Computed values

crystal  space group  system  functional  remark  result  lab value
Cu2HgPbSe2Te2  Fmm2, no. 42  -  PET-OMAD-S (machine-learned potential)  -  wavenumber of the lowest-lying optical phonon at the Brillouin zone centre (negative if imaginary) 33.74 cm⁻¹  -
MnPt (platinum manganese)  P4/mmm, no. 123  -  r2SCAN+rVV10  -  density of electronic states g(E) within roughly 0.4 eV on either side of the Fermi level 0.338 states/eV per atom; largest single-site spin moment (m_max) 4.021 μB  ordered moment 4.3 μB (powder, for Mn, 295 K, neutron diffraction)
Li2AgBiBr6  R3, no. 146  +2% biaxial strain in the (0001) plane  DFT-PBEsol  -  wavenumber of the lowest-lying optical phonon at the Brillouin zone centre (negative if imaginary) 38.56 cm⁻¹; ⟨ε_∞⟩ 5.034; mean long-wavelength refractive index 2.244; Δn (n_e − n_o) -0.004  -
ordered AuTe0.5Se0.25S0.25  Cm, no. 8  -  vdW-DF3-opt1  doubtful: it includes the strain energy of another functional's geometry  formation energy 0.1 eV atom⁻¹  -
MoPAs  Cmc21, no. 36  -2.25% biaxial strain in the (001) plane, other dimensions held  DFT (LDA)  -  density of electronic states g(E) within roughly 0.2 eV on either side of the Fermi level 0.156 states/eV per atom; elastic strain energy 22.88 meV/atom; average in-plane stress (tensile positive) -11.13 GPa  -
Zr2PbAsTe2  P-4m2  -  r2SCAN+D3(BJ)  -  volumetric mass density 8.407 g cm⁻³; average distance from each atom to its closest neighbor 2.984 Å; lattice parameter a 4.078 Å; unit cell dimension c 8.549 Å; Pb-site bond length averaged over the 8 nearest neighbours 2.948 Å  -
WC-type zirconium monotelluride  -  +2.4% biaxial strain in the (10-10) plane  hybrid DFT (HSE06)  -  wavenumber of the lowest-lying optical phonon at the Brillouin zone centre (negative if imaginary) 187.8 cm⁻¹  -
CuNi2Sn  P4/mmm, no. 123  -  DFT (r2SCAN)  -  density of electronic states g(E) within roughly 0.4 eV on either side of the Fermi level 0.489 states/eV per atom; largest normal-mode wavenumber at the simulation cell's Brillouin-zone center 257.7 cm⁻¹  -
YAg2Zn2  I4/mmm, no. 139  -  PET-OMat-S (machine-learned potential)  -  cell volume per atom 20 Å³ per atom  -
LiHTe  Ama2  -  DFT (r2SCAN)  without LO-TO splitting  highest-frequency Γ mode without LO–TO splitting 2089 cm⁻¹  -
ordered Ta0.5Nb0.5Al3  P4/mmm, no. 123  -  DFT (r2SCAN)  -  density of electronic states g(E) within roughly 0.2 eV on either side of the Fermi level 0.716 states/eV per atom  -
LaAgIn5  P4/mmm, no. 123  -  DFT (r2SCAN)  -  density of electronic states g(E) within roughly 0.4 eV on either side of the Fermi level 0.410 states/eV per atom  -
RbMgTeI  P3m1  -  PET-OMAD-S (machine-learned potential)  without LO-TO splitting  highest-frequency Γ mode without LO–TO splitting 265 cm⁻¹  -
CaRu2GeP  Fmm2  -  SCAN+rVV10  -  density of electronic states g(E) within roughly 0.4 eV on either side of the Fermi level 0.418 states/eV per atom  -
LuAlTa2O8  Cmmm  -  MACE-MPA-0 (machine-learned potential)  -  wavenumber of the lowest-lying optical phonon at the Brillouin zone centre (negative if imaginary) -32.97 cm⁻¹  -
Ca4SnPbTe6  C2/m, no. 12  -  DFT (r2SCAN)  -  cell volume per atom 33 Å³ per atom  -
BaPd2Si  R-3m, no. 166  -  BEEF-vdW  -  calculated E_g 0.0 eV  -
Y4C2SbP  P-6m2  -  r2SCAN-L  -  cell volume per atom 21 Å³ per atom  -
Ba4Tl3InBi3As  Cm, no. 8  -  DFT (r2SCAN)  -  formation energy -0.8 eV atom⁻¹  -
MoZr2C3  P3m1, no. 156  -  DFT-PBEsol  without LO-TO splitting  highest-frequency Γ mode without LO–TO splitting 703 cm⁻¹  -
MgCd4Te5  I-4m2  -3% biaxial strain in the (001) plane, other dimensions held  hybrid DFT (HSE06)  without LO-TO splitting  highest-frequency Γ mode without LO–TO splitting 292 cm⁻¹  -
YNi2GeAs  I4mm, no. 107  -  DFT-PBEsol  without LO-TO splitting  highest-frequency Γ mode without LO–TO splitting 273 cm⁻¹  -
Al4N3P  Pmm2  -  hybrid DFT (HSE06)  -  cell volume per atom 12 Å³ per atom  -
CdBe3Te4  R3m, no. 160  -  DFT (r2SCAN)  -  wavenumber of the lowest-lying optical phonon at the Brillouin zone centre (negative if imaginary) 33.82 cm⁻¹; ⟨ε_∞⟩ 7.126; mean long-wavelength refractive index 2.669; Δn (n_e − n_o) 0.074  -
HfRu2P2  I4/mmm, no. 139  -  DFT (LDA)  -  density of electronic states g(E) within roughly 0.2 eV on either side of the Fermi level 0.341 states/eV per atom  -
SnSi5  I-4m2, no. 119  +2.4% uniaxial strain along [110]  PET-OMAD-S (machine-learned potential)  -  elastic strain energy 3.108 meV/atom; stress along the uniaxial loading direction (positive for tension) 1.927 GPa  -
Ta4C2SiGe  P-6m2  -  hybrid DFT (HSE06)  -  calculated E_g 0.0 eV  -
Cu5ZnAl2  Cmmm, no. 65  on the lattice of Ni5ZnAl2  rMS-RPBEl  -  density of electronic states g(E) within roughly 0.2 eV on either side of the Fermi level 0.229 states/eV per atom  -
RbLi2BiBr6  R-3  -  DFT (r2SCAN)  -  formation energy -1.6 eV atom⁻¹  -
Ti2Rh  I4/mmm, no. 139  +1% biaxial strain in the (100) plane  PET-MAD-S 1.6 (machine-learned potential)  without LO-TO splitting  highest-frequency Γ mode without LO–TO splitting 326 cm⁻¹  -
Ba3Al4O9  R-3m  -  DFT-PBEsol  -  cell volume per atom 12 Å³ per atom  -
PbSn3Se4  Cmmm, no. 65  -  SOGGA11  -  cell volume per atom 26 Å³ per atom  -